According to r2SCAN+rVV10, the Cd12MnAs23(010) surface (P1) (remark: may be polar) has a surface energy of 0.7 J/m^2. At the vdW-DF3-opt2 level, SiTe (Cmc21) shows a ρ_calc of 4.63 g/cm3 and an E_compound − E_competing phases of 39 meV per atom. At the r²SCAN level, the (112) surface of Cu5Sn2Te7 (C2) (remark: on the Te side of (112), next to Cu and Te) shows an energy of dissociatively adsorbed H2 with adjacent fragments, using the r²SCAN functional of 0.54 eV. At the DD-RSH-CAM with spin-orbit coupling level, chalcopyrite AgGaS2 (I-42d) shows a calculated energy band gap of 2.8 eV. Experiment gives AgGaS2 (I-42d) a band gap of 2.64 eV (optical absorption edge).